Simulation summary

crystal  space group  system  experimental value  functional  remark  result
HfV3O8  P2/m  -  -  PET-OMat-S (machine-learned potential)  -  lowest optical phonon at the zone centre (negative if imaginary) 103.2 cm⁻¹
ordered Mg0.25Zn0.75O  Pmm2  -  -  GGA-PBE  -  mean electron effective mass 0.20 m_e
wurtzite indium antimonide  -  -  InSb (F-43m): volume 34.12 Å³/atom (diffraction)  PET-OMat-S+D3(BJ) (machine-learned potential)  -  volume 35.1 Å³/atom
M'-gadolinium tantalate  -  -  a = 5.17 Å (on the paper's own axes)  GGA-PBEsol  -  lattice constant a 5.155 Å; lattice constant b 5.476 Å; lattice constant c 5.336 Å; density 8.933 g/cm³; mean distance to the nearest neighbour 1.986 Å; β of the conventional cell 96.99 °
LiFe6Ga4  R-3m  -  -  r²SCAN  -  density of states within about 0.4 eV of the Fermi level 0.502 states/eV per atom; spin polarisation near the Fermi level -33.73 %; largest spin moment on one atom 2.408 μB
lonsdaleite silicon  -  uniaxially strained by +2.4% along [1-100], zero transverse strain  unstrained Si (4H, P63/mmc): optical gap 1.2 eV (single crystal)  HSE06@PBE  -  theoretical band gap 0.78 eV
CoMg2  P-3m1  -  -  EAM (force field)  without LO-TO splitting  highest zone-center phonon frequency 265 cm-1
CdHgZnS3  P3m1  -  -  GGA-PBEsol  -  theoretical band gap 0.51 eV
sphalerite zinc selenide  -  -0.75% equibiaxial strain in (110)  -  GGA-PBE  -  energy relative to the unstrained cell 0.942 meV/atom; mean in-plane stress, positive in tension -0.839 GPa
Pd2Ni2SiGe3  Pm  -  -  MACE-MPA-0 (machine-learned potential)  -  volume 14.6 Å³/atom
half-Heusler HfCoBi  F-43m  -  -  GW (G₀W₀@PBE)  doubtful: the step to a band edge, which was taken from another method's bands, may not hold here  theoretical band gap 0.86 eV
NbMoSe2S2  P-6m2  -  -  GFN1-xTB (tight binding)  doubtful: it relaxed to a cell whose proportions differ from the given one's by over 8%  density of states within about 0.4 eV of the Fermi level 0.551 states/eV per atom; energy relative to the P3m1 order with 40% unlike pairs -0.335 meV/atom
Hf3SnS8  P-3m1  +2% equibiaxial strain in (0001)  -  PBE+D3(BJ)  -  theoretical smallest direct gap 1.720 eV
β-iron selenide  P4/nmm  fixed FeTe cell  -  r2SCAN+rVV10  -  density of states within about 0.2 eV of the Fermi level 0.746 states/eV per atom; mean Fermi velocity 2.381 10⁵ m/s
Fe6PtGe  P4/mmm  -0.8% uniaxial strain along [001]  -  SevenNet-l3i5 (machine-learned potential)  doubtful: it relaxed to a cell whose proportions differ from the given one's by over 8%  volume 12.8 Å³/atom
CdSnO3 (cadmium metastannate)  C2/m  -3% equibiaxial strain in (010)  unstrained CdSnO3 (Pnma): band gap 3.0 eV (powder)  HSE06@PBE  -  theoretical band gap 1.94 eV
CoSi2 (cobalt disilicide)  P-3m1  -  -  GGA-PBEsol  -  density of states within about 0.2 eV of the Fermi level 0.532 states/eV per atom
ordered Sn1.5Si1.5N4  C2  -  -  r²SCAN  -  volume 12.1 Å³/atom
ZnIn2Se4 (zinc indium selenide)  Aem2  -1.2% equibiaxial strain in (001)  unstrained ZnIn2Se4 (defect chalcopyrite, I-4): band gap 1.82 eV (photoelectric)  SCAN  -  theoretical band gap 1.27 eV
cubic cobalt(II,III) oxide  -  -  -  r²SCAN  -  net magnetic moment 0.68 μB/atom
bcc tantalum  -  -  volume 18.01 Å³/atom (diffraction)  spline MEAM (force field)  -  volume 18.4 Å³/atom
cubic perovskite SrNbO3  Pm-3m  -  -  GGA-PBEsol  doubtful  density of states within about 0.2 eV of the Fermi level 0.237 states/eV per atom
MgCdGa4O8  F-43m  -2% uniaxial strain parallel to [110]  -  AM05  -  mean electron effective mass 0.24 m_e
RbLiSn2Cl6  P4/mmm  at 3 gigapascals  -  GGA-PBE  -  hole mass (harmonic mean over directions) 0.059 m_e